hybrid DFT (HSE06) gives Y2MnCo2 in Immm (remark: doubtful) a formation energy from the elements of -0.14 eV/atom.
DFT (r2SCAN) gives Ga5In2P4As3 in Cm, No. 8 (remark: without LO-TO splitting) a highest-frequency Γ mode without LO–TO splitting of 365 cm^-1.
DFT (PBEsol) predicts that CsRb2BiF6 in R3 has a static dielectric constant κ of 7.0.
DFT-LDA gives Cu3Au-type PtCu3 a V/N of 11.9 Å³ per atom.
vdW-DF3-opt2 gives Al3GaN3P in Amm2, No. 38 a V/N of 12.9 Å³ per atom.
r2SCAN+D3(BJ) gives V2HfWS8 in Pmm2 a calculated density of 5.352 g cm⁻³, an average distance from each atom to its closest neighbor of 2.393 angstrom, a unit-cell parameter a of 3.256 angstrom, a b-axis length of 12.12 angstrom, a unit-cell parameter c of 5.668 angstrom and a mean distance d_avg of the 6 nearest atoms from the Hf site of 2.491 angstrom.
DFT (PBEsol) gives ZnTe (-0.8% uniaxial deformation along [111]) (remark: without LO-TO splitting) a highest-frequency Γ mode without LO–TO splitting of 185 cm^-1. When unstrained ZnTe (zinc blende, F-43m) is measured, the highest zone-centre phonon is 177 cm⁻¹ (single crystal, 300 K, off-resonance Raman).
DFT (r2SCAN) predicts that SnPdY2 in Amm2, No. 38 has an electron-phonon interaction constant lambda of 0.314 and a conduction-electron mean free path at 300 K of 5.155 nm.